formula, space group, case, expt., method, remark, result
orthorhombic AgNb3Ta2, "Cmmm, orthorhombic", -, -, hybrid DFT (HSE06), -, average volume per atom 17.8 Å^3/atom
tetragonal Fe2UGe2, "I4/mmm, tetragonal", +1% uniaxial strain along [001], -, PBEsol+SOC, -, DOS within ~0.2 eV of EF 1.221 states/eV per atom; maximum atom-resolved spin moment 1.185 μB; maximum absolute m_orb over all atomic sites 1.664 μB
hexagonal GaZn2Zr, "P63/mmc, hexagonal", -, -, DFT (PBEsol), -, average volume per atom 16.5 Å^3/atom
monoclinic Nb2NaKS6, "Cm, monoclinic", -, -, DFT (PBEsol), -, "G_Hill 16.89 GPa; Hill-averaged Young's modulus 43.60 GPa; ν_VRH 0.291; longitudinal sound velocity vl (polycrystalline) 4.165 km s⁻¹; speed of sound (shear waves, polycrystal) 2.262 km s⁻¹; elastic Debye temperature θD 267.6 K"
CsCuBr3, I4/mmm, +1.6% uniaxial strain along [001], unstrained CsCuBr3 (C2221): volume 30.98 Å³/atom (diffraction), MACE-MPA-0 (machine-learned potential), -, average volume per atom 33.4 Å^3/atom
monoclinic Sc4AsSe4, "C2/m, monoclinic", -, -, PET-OMAD-S (machine-learned potential), -, average volume per atom 21.7 Å^3/atom
tetragonal Si3ZrO8, "P-42m, tetragonal", -, -, hybrid DFT (HSE06), -, calculated E_gap 5.57 eV
GaBN2, P-4m2, +2% uniaxial strain along [110], -, hybrid DFT (HSE06), -, average volume per atom 8.4 Å^3/atom
trigonal Zr3TiS4Se4, "P3m1, trigonal", -, -, EV93, -, mh* (harmonic average over directions) 0.309 mₑ
orthorhombic Al5PtNi2, "Imm2, orthorhombic", -, -, hybrid DFT (HSE06), -, ΔHf -0.56 eV per atom
tetragonal BiIn, "P4/nmm, tetragonal", +0.8% biaxial strain in the (110) plane, unstrained BiIn (P4/nmm): volume 29.88 Å³/atom (diffraction), PET-MAD-S 1.6 (machine-learned potential), doubtful: it relaxed to a cell whose proportions differ from the given one's by over 8%, average volume per atom 32.0 Å^3/atom
hexagonal Ir6WNb, "P-6m2, hexagonal", -, -, DFT (LDA), -, calculated E_gap 0.00 eV
SnGe5SeTe5, Cm, -, -, DFT (LDA), doubtful: it includes the strain energy of another functional's geometry, ΔHf -0.12 eV per atom
CsS3, P-1, -, volume 30.64 Å³/atom (diffraction), DFT (PBEsol), -, average volume per atom 30.1 Å^3/atom
cubic Mg2Si, "Fm-3m, cubic", +1.6% uniaxial strain along [111], -, optB88-vdW, -, strain energy Es 1.777 meV per atom; stress along the uniaxial loading direction (positive for tension) 1.662 GPa
CsLiGeF6, P312, -, -, DFT (r2SCAN), doubtful, mh* (harmonic average over directions) 3.222 mₑ
orthorhombic MoTi3, "Imma, orthorhombic", -, -, v2-sregTM, "doubtful: the average over energy may be far from the value at the Fermi level itself, and can even change the other way", DOS within ~0.2 eV of EF 1.165 states/eV per atom
orthorhombic Hg4Sr2Ba, "Immm, orthorhombic", -, -, PET-OMat-S (machine-learned potential), -, lowest zone-center optical phonon frequency (negative if imaginary) 27.15 cm⁻¹
AgF2, Cmce, +1.5% biaxial strain in the (010) plane, unstrained AgF2 (Pbca): volume 13.80 Å³/atom (diffraction), rVV10, -, average volume per atom 14.7 Å^3/atom
monoclinic GaInPAs, "Cm, monoclinic", +2% uniaxial strain along [001], -, MACE-MPA-0 (machine-learned potential), -, average volume per atom 25.4 Å^3/atom
pyrite-type Bi2Pt, "Pa-3, cubic", -, volume 25.09 Å³/atom (diffraction), SevenNet-0 (machine-learned potential), -, average volume per atom 26.6 Å^3/atom
CO2-III, -, at 4 GPa, "CO2 (Pa-3) at ambient pressure: volume 14.82 Å³/atom (150 K, diffraction)", r²SCAN+rVV10, -, average volume per atom 11.0 Å^3/atom
trigonal GaBP2, "P3m1, trigonal", +1.6% biaxial strain in the (11-20) plane, -, hybrid DFT (HSE06), -, calculated smallest direct gap 1.227 eV
InSe2, P1, -, -, DFT (PBEsol), -, "ν_VRH 0.276; longitudinal sound velocity vl (polycrystalline) 2.823 km s⁻¹; speed of sound (shear waves, polycrystal) 1.570 km s⁻¹; elastic Debye temperature θD 173.7 K"
Ca2ZnTe3, Immm, -, -, PET-OMAD-S (machine-learned potential), -, ΔHf -1.08 eV per atom
tetragonal Rh2V5Ta, "P-4m2, tetragonal", -2% biaxial strain in the (001) plane, -, PET-OMAD-S (machine-learned potential), -, strain energy Es 15.51 meV per atom; average in-plane stress (tensile positive) -9.353 GPa
rhombohedral MnAgSe2, "R3m, rhombohedral", -, -, BLYP, -, DOS within ~0.2 eV of EF 0.497 states/eV per atom; Fermi velocity averaged over the Fermi surface 3.129 10⁵ m/s; spin polarisation of the electronic states near the Fermi level 40.10 %; maximum atom-resolved spin moment 3.805 μB
monoclinic BiS2, "C2/m, monoclinic", +1.6% uniaxial strain along [001], -, r²SCAN+D3(BJ), -, maximum first-shell bond length around bismuth 3.435 Å; average transverse strain -0.210 %
monoclinic BaO4, "P2/m, monoclinic", -, -, DFT (LDA), -, lowest zone-center optical phonon frequency (negative if imaginary) -50.01 cm⁻¹
monoclinic DyIBr, "P21/m, monoclinic", on the lattice of LaIBr, -, TM, -, magnetization M 1.44 Bohr magnetons per atom
SnReSSe3, Pm, -, -, DFT (PBEsol), doubtful: it includes the strain energy of another functional's geometry, ΔHf -0.19 eV per atom
scheelite-type WBaO4, "I41/a, tetragonal", -2% biaxial strain in the (100) plane, -, DFT (PBEsol), -, strain energy Es 3.531 meV per atom; average in-plane stress (tensile positive) -1.417 GPa